Simulation summary

Compound & Space group & Case & experimental value & Theory & Remark & Highest zone-center phonon frequency [cm-1] \\
\hline
NaAg₂Br₂I & No. 156 & - & - & SevenNet-0 (machine-learned potential) & without LO-TO splitting & 145 \\
PtCu₂ & No. 164 & - & - & EAM (force field) & without LO-TO splitting & 245 \\
InN & - & -0.75% biaxial strain in the (0001) plane & InN (F-43m): highest zone-centre phonon 457 cm⁻¹ (film, Raman scattering) & GFN1-xTB (tight binding) & without LO-TO splitting & 436 \\
PbSe & - & ultrathin sheet, -1% uniaxial strain in its plane, at right angles to a shortest lattice vector & - & PET-OMat-S (machine-learned potential) & without LO-TO splitting & 163 \\